DFT (LDA) gives ordered Al0.75Ga0.25As (Cm, #8) (remark: doubtful) an atomic volume of 22.4 Å³ per atom.

DFT-PBE gives CsRbGa2S4 (C2) an atomic volume of 31.9 Å³ per atom.

DFT-PBEsol gives VW (Pm-3m) an atomic volume of 14.2 Å³ per atom.

PET-MAD-S 1.6 (machine-learned potential) gives K2Be2AsP (P-6m2, #187) an atomic volume of 21.7 Å³ per atom.

PET-OMat-S (machine-learned potential) gives yttrium titanium cadmium silicide (Y3Ti5CdSi6) (P31m, #157) an atomic volume of 21.2 Å³ per atom.

DFT-PBE gives delta′-NbN (P63/mmc) an atomic volume of 10.7 Å³ per atom. Measurements on NbN (P63/mmc) find a volume of 10.55 Å³/atom (diffraction).

PET-OMat-S+D3(BJ) (machine-learned potential) predicts that CNH6F (R3m) has an atomic volume of 8.2 Å³ per atom.

DFT-PBEsol predicts that rock-salt tin(II) telluride has an atomic volume of 31.0 Å³ per atom. Experimentally, it has a volume of 31.45 Å³/atom (diffraction).

DFT-PBEsol predicts that intermetallic Li2ScAg2 (C2/m, #12) has an atomic volume of 16.7 Å³ per atom.

DFT (LDA) gives ordered Mg0.5Cd0.5Cl2 (C2/m, #12) an atomic volume of 22.2 Å³ per atom.

PET-OMat-S (machine-learned potential) gives intermetallic Au2Cu (P-3m1, #164) an atomic volume of 16.1 Å³ per atom.

DFT-PBE gives vanadium chromium telluride (V3CrTe6) (R-3, #148) an atomic volume of 25.1 Å³ per atom.